{"formula": "SrMg11Pt", "sg": "P-1, no. 2", "case": "Sr_{Mg} (q = 0) center (next to 8 Mg and 2 Pt), 26-atom cell", "xc": "DFT (r2SCAN)", "average outward relaxation of the first-neighbor shell around the defect [angstrom]": 0.181, "largest displacement magnitude among host-lattice atoms [angstrom]": 0.229}
{"formula": "NaLiReI6", "sg": "P312", "xc": "DFT (LDA)", "remark": "not the ground state; doubtful: the gap is so narrow that the bands may be inverted", "average electron effective mass [m_e]": 0.79}
{"formula": "PH4I", "sg": "P4/nmm, no. 129", "case": "two-dimensional structure, 1 layer", "xc": "HSE06+D3", "lattice parameter along the a axis [angstrom]": 7.335}
{"formula": "CaYZn10", "sg": "Pmmm, no. 47", "case": "Hg_{Zn} center (site 2 of 5), 1 in 20", "xc": "MS-B86bl", "remark": "doubtful: it includes the strain energy of another functional's geometry", "substitution energy E_sub [eV]": 0.01}
{"formula": "α-GeTe", "sg": "R3m", "case": "Ti substituting for Ge, 1 in 16", "xc": "WC", "net spin magnetic moment per cell [Bohr magnetons]": 2, "maximum local spin moment [Bohr magnetons]": 1.205}
{"formula": "Ti2WCo9", "sg": "R3m, no. 160", "case": "Ti_{Co} (q = 0) center (site 1 of 3), 36-atom cell, from the pure elements", "xc": "DFT-PBEsol", "formation energy [eV]": 0.34}
{"formula": "Co2PtPd", "sg": "P4/mmm, no. 123", "case": "Li_{Pd} center, 25% Li", "xc": "PBEsol+DMFT", "largest long-lived d-shell local moment in the paramagnetic state [Bohr magnetons]": 1.812, "instantaneous d-shell moment (maximum over sites) [Bohr magnetons]": 1.942}
{"formula": "MgRu2Al3(110) surface", "sg": "P4/mmm, no. 123", "case": "8.7 Å film", "xc": "DFT-PBEsol", "E_vac − E_F [eV]": 4.46}
{"formula": "L21 ScAu2Al", "case": "Al_{Sc} (q = 0) center, 32-atom cell", "xc": "r2SCAN+D3(BJ)", "average DOS within approximately ±0.4 eV of the Fermi level [states/eV per atom]": 0.388}
{"formula": "Pd4AuCu3", "sg": "P4/mmm, no. 123", "case": "Ni_{Cu} center (site 2 of 3), 1 in 12", "xc": "DFT-PBEsol", "substitution energy E_sub [eV]": 0.37}
{"formula": "RhCo8", "sg": "I4/mmm", "case": "(100) surface, 14.9 Å film", "xc": "DFT (r2SCAN)", "E_vac − E_F [eV]": 4.42}
{"formula": "β-platinic oxide", "sg": "Pnnm, no. 58", "case": "Ge_{Pt} center, 1 in 8", "experiment": "PtO2 (P-3m1): band gap = 1.8 eV (nanostructure, quoted from Jin et al.)", "xc": "hybrid DFT (HSE06)", "calculated max. energy gap near E_F [eV]": 1.889, "calculated energy gap between occupied and unoccupied states [eV]": 1.889}
{"formula": "ZrTi2Ni9(0001) surface", "sg": "R-3m, no. 166", "case": "6.2 Å film", "xc": "HSE12s", "calculated VBM–CBM gap [eV]": 0.00}
{"formula": "Pd3PtSn8", "sg": "Pm-3m", "xc": "PET-MAD-S 1.6 (machine-learned potential)", "formation enthalpy [eV per atom]": -0.37}
{"formula": "Hf5In", "sg": "P4/mmm", "xc": "DFT (r2SCAN)", "mean atomic volume [Å3/atom]": 22.3}
{"formula": "Nb4Mn5Al", "sg": "P4/mmm, no. 123", "xc": "BEEF-vdW", "average DOS within approximately ±0.2 eV of the Fermi level [states/eV per atom]": 0.822, "spin polarization P close to the Fermi level [%]": -55.62, "maximum local spin moment [Bohr magnetons]": 0.686}